Computed values

Calculations on beta-quartz GeO$_{2}$ with PBEsol (remark: without LO-TO splitting) yield a maximum zone-center phonon frequency (no LO-TO splitting) of 1005 cm⁻¹. Measurements on GeO2 (rutile-type, P42/mnm) find a highest zone-centre phonon of 873 cm⁻¹ (300 K, micro-Raman spectroscopy). Calculations on trigonal Cd$_{3}$S$_{2}$Se (P3m1) with PBE (remark: without LO-TO splitting) yield a maximum zone-center phonon frequency (no LO-TO splitting) of 278 cm⁻¹.